Calculated properties

| crystal | symmetry | system | theory | remark | result | measured |
|---|---|---|---|---|---|---|
| monoclinic Sr$_{4}$Ta$_{25}$O$_{40}$ (001) | No. 10 | - | r²SCAN | - | E$_{vac}$ − E$_{F}$ 4.23 eV | - |
| rhombohedral K$_{2}$TiSi$_{3}$O$_{9}$ | No. 146 | - | r²SCAN | - | magnetic moment per atom 0.00 μB/atom | - |
| orthorhombic SiP | Cmc21 | - | r²SCAN+rVV10 | - | volume 20.8 A^3/atom | volume 20.64 Å³/atom (293 K, diffraction) |
| calcite-type vanadium(III) borate | - | - | Boltzmann equation in r²SCAN+U | - | mode-averaged phonon linewidth normalized by frequency at 300 K in r2SCAN with a Hubbard U correction 0.6 % | - |
| orthorhombic Na$_{3}$Ba$_{2}$Cu$_{2}$ | No. 65 | - | rev-vdW-DF2 | - | magnetic moment per atom 0.00 μB/atom | - |
| rhombohedral TaNbC$_{2}$ | No. 166 | - | r²SCAN, for the best-conducting or the mean polarisation | above a zero of ε1 at 2.50 eV that is too damped to count | energy of the first plasmon for the polarisation of highest conductivity or averaged over polarisations 18.35 eV | - |
| tetragonal barium squarate | No. 140 | - | DD-RSH-CAM with spin-orbit coupling | - | calculated electronic band gap 6.00 eV | - |
| tetragonal Y$_{2}$SiTe | No. 141 | - | r²SCAN | - | compression modulus 64 GPa | - |
| tetragonal Cu$_{2}$GaBS$_{4}$ | No. 82 | - | HSE | - | volume 16.5 A^3/atom | - |
| tetragonal Ag$_{3}$CuIn$_{4}$Te$_{8}$ | No. 81 | - | r²SCAN+rVV10 | - | volume 32.5 A^3/atom | - |
| cubic bismuth tin oxide | - | - | an optimally tuned hybrid (PBE-based) | - | tuned short-range Hartree–Fock exchange fraction 20.9 %; ⟨r²⟩ − ⟨r⟩² of the Wannier function used for tuning 1.63 Å² | - |
| rhombohedral TaNb$_{2}$C$_{2}$ | No. 166 | - | the bands' velocities (r²SCAN, with PBEsol's spin-orbit correction) | - | ħω_p (r²SCAN) 5.03 eV | - |
| orthorhombic Zn$_{2}$VO$_{4}$ | No. 74 | - | r²SCAN | - | volume 10.6 A^3/atom | - |
| tetragonal MnPt$_{2}$ (112) | No. 141 | - | r²SCAN | - | E$_{surf}$ 2.06 J m-2 | - |
| orthorhombic Ti$_{4}$Re$_{3}$Al | No. 47 | - | r²SCAN | - | ΔE$_{f}$ -0.49 eV atom⁻¹ | - |
| Cu2Sb | P4/nmm | - | GGA-PBEsol | - | shear modulus μ 41 GPa; elastic modulus 108 GPa | Young's modulus 101 GPa (intermetallic grain in 70Bi-20Sb-10Cu solder, nanoindentation) |
| rhombohedral HgZnS$_{2}$ | No. 160 | pair: Hg Zn | PET-MAD, in a cluster expansion on structures that the potential relaxed and DFT didn't | not scaled to DFT | antisite concentration at 1000 K from a DFT-scaled cluster expansion of a machine-learned potential 50 %; ordering energy ΔE$_{ord}$ (CE of a machine-learned interatomic potential, with scaling to DFT) -19 meV atom⁻¹ | - |
| monoclinic Bi$_{2}$AsS$_{2}$ | No. 12 | - | HSE | - | calculated electronic band gap 0.68 eV | - |
| orthorhombic Rb$_{2}$Na$_{3}$InO$_{4}$ | No. 58 | - | HSE06+D3 | - | calculated E$_{g}$ (direct) 3.70 eV; mass density 4.19 g/cm³; decomposition energy (negative if stable) -23 meV atom⁻¹ | - |
| orthorhombic Ca$_{3}$Ni$_{4}$Si$_{4}$ | No. 71 | - | Meep, on r²SCAN | - | contrast of the reticle's dense line/space pattern 97.0 %; two-pitch best-focus delta of the mask 6.7 nm | - |
| orthorhombic Zr$_{3}$N$_{2}$ | No. 71 | - | r²SCAN | - | mass density 6.84 g/cm³; cohesion energy 6.93 eV atom⁻¹; total density of states (TDOS) at E$_{F}$ 0.387 per eV per atom | - |
| VBO4 | C2221 | - | r²SCAN | - | volume 13.7 A^3/atom | - |
| ScFe2 | Fd-3m | - | r²SCAN, for the best-conducting or the mean polarisation | above a zero of ε1 at 0.58 eV that is too damped to count | energy of the first plasmon for the polarisation of highest conductivity or averaged over polarisations 9.24 eV | - |
| hexagonal ZrNi$_{2}$Zn$_{3}$ | No. 191 | - | r²SCAN+rVV10 | - | ratio of the second-largest to the largest principal plasma energy 0.64; solar absorptance α$_{s}$ (flat surface) 39 %; daylight transmittance at a film thickness of 10 nm 26 %; plasmonic figure of merit −ε′/ε″ at 633 nm 0.19; R at 633 nm 55 %; reflectance contrast between polarisations at 633 nm 5 points | - |
| orthorhombic Au$_{4}$Pb$_{3}$ (113) | No. 63 | - | r²SCAN | - | E$_{surf}$ 0.42 J m-2 | - |
| InSiS3 | P-31m | - | the Bethe-Salpeter equation for an X-ray absorption spectrum (on r²SCAN's bands) | - | σ$_{abs}$ at the first S K-edge XAS peak (BSE) 0.26 Mb | - |
| Ba4Nb2WO12 | R-3m | - | r²SCANh | - | ΔE$_{f}$ -3.09 eV atom⁻¹ | - |
| WCo3 | P-6m2 | (11-20) surface | r²SCAN | - | E$_{vac}$ − E$_{F}$ 4.20 eV | - |
| glaserite-type Tl2MoO4 | P-3m1 | gap: own, wavelength: 2000, pitch: 900, height: 1000 | Meep, on r²SCAN+rVV10 | - | metalens zone efficiency at 2000 nm 42.6 % | - |
| defect chalcopyrite zinc aluminum telluride | - | carriers: holes | PBEsol, with HSE06's band energies | - | μ$_{p}$ along the axis of maximum hole mobility, from full matrix elements 85 cm²/Vs; μ$_{p}$ in the basal plane of a uniaxial (tetragonal, trigonal or hexagonal) crystal 85 cm²/Vs; μ$_{h}$ along c (tetragonal, trigonal or hexagonal) 83 cm²/Vs; weighted hole mobility μ(m*$_{DOS}$/m$_{e}$)^(3/2) 59 cm²/Vs; hole momentum relaxation time 33 fs; magnitude of the Seebeck coefficient at a hole concentration of 10¹⁸ cm⁻³ in that model 450 μV K⁻¹ | - |
| orthorhombic Sr$_{2}$Ga$_{3}$ | No. 63 | - | r²SCAN | - | volume 27.8 A^3/atom | - |
| AlTi$_{3}$N$_{2}$ MAX phase (10$\bar{1}$2) | - | - | r²SCAN | - | E$_{vac}$ − E$_{F}$ 3.47 eV | - |